Computed values

ordered Cd₀.₅Zn₀.₅Se in R3m
functional: r2SCAN
theoretical lowest direct band-gap energy E_dir: 1.199 eV
observed: Cd0.5Zn0.5Se (alloy, F-43m): band gap 2.1 eV (experimental value quoted from Adachi's 2009 compilation)

ordered LiAl₀.₇₅Ga₀.₂₅C in P4̄3m
functional: PBEsol
remark: doubtful
average distance from each atom to its closest neighbor: 2.113 angstrom
average distance from Ga to its 4 nearest neighbors: 2.154 angstrom

ordered Hf₀.₆Zr₀.₄N in C2/m
functional: PBE
unit-cell parameter a: 10.70 angstrom
cell length b: 3.218 angstrom
c: 7.915 angstrom

ordered Hg₀.₅Zn₀.₅Se₀.₅Te₀.₅ in R3m
functional: PBE
unit-cell parameter a: 4.368 angstrom
c: 21.71 angstrom
crystal density: 6.562 g/cm³
average distance from each atom to its closest neighbor: 2.640 angstrom
min. internuclear distance: 2.610 angstrom

LuFeNiB2C in I-4m2
functional: PBE
maximum local spin moment: 0.757 μB

Fe in Fm3̄m
functional: PBE
remark: doubtful
density of electronic states g(E) within roughly 0.2 eV on either side of the Fermi level: 1.735 states/eV per atom
mean carrier speed at the Fermi energy: 3.538 10⁵ m/s

InPdLi₂ in F4̄3m, Pb incorporated on the In sublattice, on 1 of 8 sublattice sites
functional: vdW-DF-C09
remark: doubtful: it includes the strain energy of another functional's geometry
substitutional energy: 0.20 eV

Ti in Fm-3m, (001) surface, 12.3 Å film
functional: LDA
electron work function: 4.06 eV
observed: Ti (P63/mmc): work function 4.33 eV (approximate)

ordered GeSe₀.₅Te₀.₅ in P2₁/m, 2D sheet, 1L
functional: PBEsol
electron affinity χ: 3.42 eV

hcp Cu in P63/mmc, (0001) surface, 8.3 Å film
functional: PBEsol
average distance from each atom to its closest neighbor: 2.513 angstrom
film thickness measured between the outermost atomic centers: 6.172 angstrom
min. internuclear distance: 2.513 angstrom

ordered In₀.₅Ga₀.₅As₀.₇₅Sb₀.₂₅ in Pm, neutral As on the Ga site (next to 4 As), relative to the pure elements, supercell of 32 atoms
functional: WC
remark: doubtful: it includes the strain energy of another functional's geometry
E_f: 1.70 eV

diamond cubic Si, neutral vacancy, relative to the pure elements, supercell of 32 atoms
functional: PBE
remark: doubtful: it includes the strain energy of another functional's geometry
E_f: 3.55 eV
observed: Si (Fd-3m): vacancy formation energy 3.95 eV (single crystal, from unified metal diffusion and crystal growth defect data)

ordered Bi₂S₁.₅Te₁.₅ in C2/m, 2D sheet, 1L
functional: LDA
remark: doubtful: it includes the strain energy of another functional's geometry
formation enthalpy: -0.25 eV per atom

NiCoTiSi₆ in P3m1
functional: LDA
density of electronic states g(E) within roughly 0.4 eV on either side of the Fermi level: 0.265 states/eV per atom

WHfSe4 in Cm, sheet, 1 layer
functional: r2SCAN+D3(BJ)
formation enthalpy: -0.79 eV per atom

B1 MgO(001) surface, 4.2 Å thin film
functional: LDA
electron affinity χ: 2.09 eV
observed: MgO (Fm-3m): electron affinity 1 eV